r2SCAN meta-GGA run on Cd5MgS6 (Cm, #8), biaxially strained by -3.6% in the (010) plane, cell otherwise fixed finished: static dielectric constant κ = 8
HSE06 hybrid DFT run on AgCd2Fe (P4/mmm, #123), (001) biaxial strain, ε = +2% (remark: doubtful) finished: strain energy = 2.493 meV/atom, avg. in-plane stress (+ = tension) = 1.187 GPa
r2SCAN meta-GGA run on AlTa2 (I4/mmm, #139) finished: density of states within about 0.2 eV of the Fermi energy = 0.882 states/eV per atom, mean carrier speed at the Fermi energy = 3.258 10⁵ m/s
DFT-LDA run on CsMgCuSe2 (Cmme) (remark: doubtful: it includes the strain energy of another functional's geometry) finished: ΔHf = -0.9 eV/atom
r2SCAN meta-GGA run on BaLi2O4Sn (I-42m, #121) finished: CBM effective mass = 0.47 mₑ
DFT (PBEsol) run on ZrCoGe2 (P4/nmm) finished: average volume per atom = 16 A^3/atom
PET-MAD-S 1.6 (machine-learned potential) run on fluorite cadmium(II) fluoride (Fm-3m, #225) finished: ΔHf = -2.5 eV/atom [experiment: formation enthalpy = -700 kJ/mol, or -2.42 eV/atom (298 K, thermochemical tables)]
r2SCAN meta-GGA run on AuTiW (P-3m1, #164) finished: average volume per atom = 16 A^3/atom
DFT (PBEsol) run on BaPbO3 (barium plumbate) (C2/m, #12) finished: ΔHf = -1.7 eV/atom
r2SCAN+D3(BJ) run on CuNbO3 (C2/m, #12) finished: average volume per atom = 13 A^3/atom [experiment: volume = 13.54 Å³/atom (diffraction)]
HSE06 hybrid DFT run on CdO6SeZr (P312, #149) (remark: without LO-TO splitting) finished: ω_max(Γ) = 718 cm⁻¹
r2SCAN meta-GGA run on CuInNi2 (I-4m2, #119) finished: ΔHf = 0.0 eV/atom